Computed values

Within a learned potential, on a structure that the potential relaxed and DFT didn't, V₆O₁₁ (space group C2/c) is found to have a MLIP-relaxed volume (no DFT relaxation) of 10.60 Å³/atom, an E_f (MLIP energy and geometry, not DFT-relaxed) of -2.450 eV atom⁻¹ and a ΔE_MLIP vs. competing phases (MLIP-relaxed, not DFT-relaxed) of 73 meV/atom. As measured, V6O11 (P-1) has a volume of 10.00 Å³/atom (diffraction) and a formation enthalpy of -4096.8 kJ/mol (298 K).
Within a learned potential, on a structure that the potential relaxed and DFT didn't, ScNa₃B₂O₆ (space group P1̄) is found to have a MLIP-relaxed volume (no DFT relaxation) of 10.98 Å³/atom, an E_f (MLIP energy and geometry, not DFT-relaxed) of -2.769 eV atom⁻¹ and a ΔE_MLIP vs. competing phases (MLIP-relaxed, not DFT-relaxed) of 6 meV/atom. When ScNa3B2O6 (P21/c) is measured, the volume is 11.13 Å³/atom (153 K, diffraction).
AlCuSi₂N₄ (space group Pc) was studied in a learned potential, on a structure that the potential relaxed and DFT didn't, where its MLIP-relaxed volume (no DFT relaxation) equals 9.83 Å³/atom, its E_f (MLIP energy and geometry, not DFT-relaxed) equals -1.073 eV atom⁻¹ and its ΔE_MLIP vs. competing phases (MLIP-relaxed, not DFT-relaxed) equals 67 meV/atom.
Bi₃CuSm₅ (space group Pnma) was studied in a learned potential, on a structure that the potential relaxed and DFT didn't, where its MLIP-relaxed volume (no DFT relaxation) equals 29.10 Å³/atom, its E_f (MLIP energy and geometry, not DFT-relaxed) equals -0.788 eV atom⁻¹ and its ΔE_MLIP vs. competing phases (MLIP-relaxed, not DFT-relaxed) equals 62 meV/atom.
Tl₅KS₃ (space group Cm) was studied in a learned potential, on a structure that the potential relaxed and DFT didn't, where its MLIP-relaxed volume (no DFT relaxation) equals 29.59 Å³/atom, its E_f (MLIP energy and geometry, not DFT-relaxed) equals -0.462 eV atom⁻¹ and its ΔE_MLIP vs. competing phases (MLIP-relaxed, not DFT-relaxed) equals 23 meV/atom.
MgZrF6 (space group Fm-3m) was studied in a learned potential, on a structure that the potential relaxed and DFT didn't, where its MLIP-relaxed volume (no DFT relaxation) equals 15.64 Å³/atom, its E_f (MLIP energy and geometry, not DFT-relaxed) equals -3.949 eV atom⁻¹ and its ΔE_MLIP vs. competing phases (MLIP-relaxed, not DFT-relaxed) equals -3 meV/atom.
Be₂PN₃ (space group Cc) was studied in a learned potential, on a structure that the potential relaxed and DFT didn't, where its MLIP-relaxed volume (no DFT relaxation) equals 7.71 Å³/atom, its E_f (MLIP energy and geometry, not DFT-relaxed) equals -1.149 eV atom⁻¹ and its ΔE_MLIP vs. competing phases (MLIP-relaxed, not DFT-relaxed) equals -171 meV/atom.
La₃NS₃ (space group Pnma) was studied in a learned potential, on a structure that the potential relaxed and DFT didn't, where its MLIP-relaxed volume (no DFT relaxation) equals 23.59 Å³/atom, its E_f (MLIP energy and geometry, not DFT-relaxed) equals -2.295 eV atom⁻¹ and its ΔE_MLIP vs. competing phases (MLIP-relaxed, not DFT-relaxed) equals -20 meV/atom.
Within a learned potential, on a structure that the potential relaxed and DFT didn't, TmSbTeO₆ (space group P3̄) is found to have a MLIP-relaxed volume (no DFT relaxation) of 15.34 Å³/atom, an E_f (MLIP energy and geometry, not DFT-relaxed) of -2.105 eV atom⁻¹ and a ΔE_MLIP vs. competing phases (MLIP-relaxed, not DFT-relaxed) of 88 meV/atom.
Cu₇Li₄Si₅ (space group P4̄3m) was studied in a learned potential, on a structure that the potential relaxed and DFT didn't, where its MLIP-relaxed volume (no DFT relaxation) equals 12.03 Å³/atom, its E_f (MLIP energy and geometry, not DFT-relaxed) equals -0.107 eV atom⁻¹ and its ΔE_MLIP vs. competing phases (MLIP-relaxed, not DFT-relaxed) equals 73 meV/atom.
Ti₄Ca₃F₂₂ (space group P2) was studied in a learned potential, on a structure that the potential relaxed and DFT didn't, where its MLIP-relaxed volume (no DFT relaxation) equals 16.14 Å³/atom, its E_f (MLIP energy and geometry, not DFT-relaxed) equals -3.742 eV atom⁻¹ and its ΔE_MLIP vs. competing phases (MLIP-relaxed, not DFT-relaxed) equals 13 meV/atom.
Within a learned potential, on a structure that the potential relaxed and DFT didn't, Na3SiO4 (space group P1) is found to have a MLIP-relaxed volume (no DFT relaxation) of 12.17 Å³/atom, an E_f (MLIP energy and geometry, not DFT-relaxed) of -2.281 eV atom⁻¹ and a ΔE_MLIP vs. competing phases (MLIP-relaxed, not DFT-relaxed) of 65 meV/atom.